Calculated properties

Ti2CN in Pmmm (Pmmm order) was studied in AM05, where its D(E) averaged from about 0.4 eV below to about 0.4 eV above EF equals 0.322 states/eV per atom.
wurtzite GaP (+2.4% [112̄0] uniaxial strain, lateral dimensions fixed) was studied in GW (G0W0 from LDA), where its calculated band gap Eg equals 1.82 eV. In the lab, GaP (wurtzite, P63mc) shows a band gap of 2.13 eV (nanostructure, 4 K).
Within r2SCAN+D3(BJ)+SOC, Al₄TeSeS₂ in P3m1 is found to have a calculated band gap Eg of 0.54 eV.
Hg₂SSe in P3m1 was studied in DFT (PBE) (remark: doubtful), where its formation energy equals -0.21 eV per atom.